Ga3TeS2, two-dimensional structure, +3% in-plane uniaxial strain perpendicular to the shortest lattice vector, other dimensions fixed by HSE06@PBE → ionisation energy 6.07 eV
HgCdSeTe (Pmm2) by PBE+D3(BJ) → volume per atom 31.7 A^3/atom
Sr3ZnVO6 (strontium zinc vanadium oxide) (Cc) by PBE+U → net magnetization 0.09 Bohr magnetons per atom
SiGe3 (P-4m2), -2% biaxial strain parallel to (001) by revPBE → calculated VBM–CBM gap 0.27 eV
Pd2AuAgZn2 (P-6m2) by PBE → mean density of states in a window of roughly ±0.2 eV centred on EF 0.278 states/eV per atom
TaMo (Pm-3m) by PBE (remark: without LO-TO splitting) → highest optical phonon frequency at Γ 221 1/cm
FePdSi4 (iron palladium silicide) (R-3m), -1.5% biaxial strain parallel to (0001) by r2SCAN+rVV10 → mean density of states in a window of roughly ±0.2 eV centred on EF 0.280 states/eV per atom
GaAlO3 (gallium aluminum oxide) (Cm), -3% biaxial strain parallel to (001) by GW (G0W0@PBEsol) → calculated smallest valence-to-conduction band gap at the same k-point 5.640 eV; vs experimental value: GaAlO3 (alloy, R-3c): band gap 6.45 eV (film, XPS energy-loss onset)
WTi4C5 (tungsten titanium carbide) (R-3m), ε_[0001] = +2.4%, uniaxial by PBE → average lateral strain -0.502 %
Hg2AsBr (R3m), on the lattice of Hg2AsI by PBE+D3(BJ) → mean NN distance 2.682 Å, mean bond length between the Br site and its 4 nearest neighbours 3.101 Å
Nb4CrCN4 (R3m) by r2SCAN+rVV10 → net magnetization 0.25 Bohr magnetons per atom
ScSbSeTe2, two-dimensional structure, both in-plane lattice constants changed by +4% by LDA → ΔE vs. the undeformed cell 22.57 meV atom⁻¹, mean in-plane stress (σxx + σyy)/2 (negative in compression) 3.054 N/m
KBiZr2O6 (potassium bismuth zirconium oxide) (P4/mmm) by PBE (remark: doubtful) → hole effective mass (harmonic mean over directions) 1.742 m0
Zn2PBr (R3m), shear strain of +2.25% between the [11-20] and [1-100] directions by PBE+D3(BJ) → mean NN distance 2.356 Å, minimum first-shell coordination distance d_min of Br 2.620 Å, longest Br bond length in the first coordination shell 2.659 Å
Si2N2O (Cmc21) by PET-MAD-S 1.6+D3(BJ) (machine-learned potential) (remark: without LO-TO splitting) → highest optical phonon frequency at Γ 1061 1/cm
4H-Ge (P63/mmc) by optB88-vdW → volume per atom 24.2 A^3/atom; vs experimental value: Ge (Fd-3m): volume 22.64 Å³/atom (298 K, diffraction)